Simulation summary

compound	symmetry	case	theory	remark	result	measured
cubic Pd₇Sn	Fm3̄m, no. 225	-	MACE-MPA-0 (machine-learned potential)	without LO-TO splitting	top optical phonon 204 cm-1	-
tetragonal Na₂TlNbO₄	I4̄2m, no. 121	(110) plane strained biaxially by +1%	mTASK	-	hole mass (harmonic mean over directions) 2.206 m_e	-
PdSi	C2/m	on the lattice of NiSi	r2SCAN	-	theoretical band gap 0.00 eV	unstrained PdSi (B31, Pnma): band gap 0 eV (a metal, no gap)
BaAgPSe4	I-4	-	PBEsol	doubtful: it relaxed to a cell whose proportions differ from the given one's by over 8%	mean electron mass 1.48 m_e	-
orthorhombic ordered Hf₀.₅Zr₀.₅V₃Ge₂	Amm2, no. 38	(001) plane strained biaxially by -2.4%	r2SCAN	-	energy relative to the unstrained cell 18.06 meV/atom; mean in-plane stress, positive in tension -7.788 GPa	-
Co3GeSi	Cmcm	-2.4% biaxial strain in the (001) plane	LDA (VWN)	-	density of states within about 0.2 eV of the Fermi level 0.817 states/eV per atom; spin polarisation near the Fermi level -14.89 %; largest spin moment on one atom 0.396 μB	-
monoclinic PdNi₂AsTe	P2₁/m, no. 11	-	HSE06	-	theoretical band gap 0.00 eV	-
monoclinic Ir₇Al₃	C2/m, no. 12	(010) plane strained biaxially by +2%	r2SCAN	doubtful: two programs disagree under PBEsol	longest distance from Ir to its first shell of neighbours 3.112 Å	-
orthorhombic TiTaIrNi₅	Pmm2, no. 25	-1.5% biaxial strain parallel to (010), zero out-of-plane strain	r2SCAN	doubtful: the average over energy may be far from the value at the Fermi level itself, and can even change the other way	density of states within about 0.2 eV of the Fermi level 0.293 states/eV per atom	-
rhombohedral Al₂B₃N₃P₂	R3m, no. 160	-	r²SCAN+rVV10	-	energy of formation -0.50 eV/atom	-
tetragonal Pd₆Si	P4/mmm, no. 123	P = 4 GPa	OFR2	-	volume 14.5 Å³/atom	-
hexagonal Mn₅Ni	P6̄2m, no. 189	-	OFR2	-	energy of formation 0.04 eV/atom	-
rhombohedral Ca₄Co₃Ir₃Pb₂	R3̄m, no. 166	+3% biaxial strain parallel to (0001), zero out-of-plane strain	r2SCAN	-	density of states within about 0.4 eV of the Fermi level 0.678 states/eV per atom; spin polarisation near the Fermi level -19.16 %; largest spin moment on one atom 1.917 μB; energy relative to the unstrained cell 20.50 meV/atom; mean in-plane stress, positive in tension 5.274 GPa	-
rhombohedral Lu₆TaO₁₂	R3̄, no. 148	(0001) plane strained biaxially by -3%	r2SCAN	-	volume 12.4 Å³/atom	-
rhombohedral KZn₄P₃	R3̄m, no. 166	-	r2SCAN	-	volume 19.9 Å³/atom	volume 20.19 Å³/atom (200 K, diffraction)
tetragonal ThCuPO	P4/nmm, no. 129	(110) plane strained biaxially by +1%	PBEsol	-	density of states within about 0.2 eV of the Fermi level 0.057 states/eV per atom; energy relative to the unstrained cell 2.320 meV/atom; mean in-plane stress, positive in tension 2.529 GPa	-